C32H16O6 (P21/c): theory against experiment

Volume. Calculations give 9.901 Å³/atom with PET-OMAD-S+D3(BJ) (machine-learned potential), 9.977 Å³/atom with r²SCAN+D3(BJ) and 9.997 Å³/atom with rVV10. In the lab it is 10.56 Å³/atom (diffraction).